| Formula | Symmetry | System | Theory | Remark | Result | measured |
|---|---|---|---|---|---|---|
| Ba2HfO6Zr | Fm-3m, cubic | - | DFT-PBE | - | calculated minimum direct energy gap 3.483 eV | - |
| ordered Mg0.5Cd0.5Cl2 | - | 2D slab, +4% in-plane uniaxial strain perpendicular to the shortest lattice vector | DFT-PBEsol | - | ionisation energy 7.8 eV | - |
| Br4Sn | P2_1/c, monoclinic | under 6 GPa pressure | rev-vdW-DF2 | - | average electron effective mass 0.35 m_e | - |
| AsBr4Cu | C2/m, monoclinic | under 0.5 GPa pressure | MACE-MPA-0+D3(BJ) (machine-learned potential) | - | average volume per atom 26 Å³ per atom | - |
| Bi | Pmma, orthorhombic | - | PET-MAD-S 1.6 (machine-learned potential) | doubtful | average volume per atom 34 Å³ per atom | Bi (R-3m): volume 35.38 Å³/atom (diffraction) |
| CMg2Na2S | P4mm, tetragonal | - | DFT-PBEsol | - | Debye temperature (elastic) 424.3 K | - |
| GeNi3PdSi3 | Pm, monoclinic | - | DFT-PBE | - | D(E) averaged from about 0.2 eV below to about 0.2 eV above E_F 0.306 states/eV per atom | - |
| Si2TaTi | Cmmm, orthorhombic | - | DFT-PBEsol | - | longest Ti bond length in the first coordination shell 2.894 Å | - |
| Au2Hf | I4/mmm, tetragonal | - | DFT-PBE | - | formation enthalpy -0.6 eV atom⁻¹ | - |
| AlAs6Ga5 | Cm, monoclinic | under biaxial strain of +1% in the (001) plane | vdW-DF-cx | - | reciprocal of the direction-averaged inverse hole effective mass 0.089 m_e | - |
| beta-Y2Si2O7 | C2/m | +0.8% uniaxial strain along [001] | HSE06@PBE | - | calculated E_gap 6.6 eV | - |
| Mo4S3Se4Te | P3m1, trigonal | - | rev-vdW-DF2 | - | average electron effective mass 0.61 m_e | - |
| O9ReW2 | Cmmm, orthorhombic | - | DFT-r2SCAN | - | D(E) averaged from about 0.4 eV below to about 0.4 eV above E_F 0.131 states/eV per atom | - |
| Nb2O5 | P2_1/m, monoclinic | [100] axis strained uniaxially by -2.4% | optB88-vdW | - | reciprocal of the direction-averaged inverse hole effective mass 2.944 m_e | - |
| HfO2 | Pa-3 | - | DFT-r2SCAN | - | average volume per atom 11 Å³ per atom | HfO2 (P21/c): volume 11.53 Å³/atom (diffraction) |
| As2Nb3P2Ta | Cm, monoclinic | under biaxial strain of +2% in the (001) plane | PET-OMat-S (machine-learned potential) | - | average volume per atom 17 Å³ per atom | - |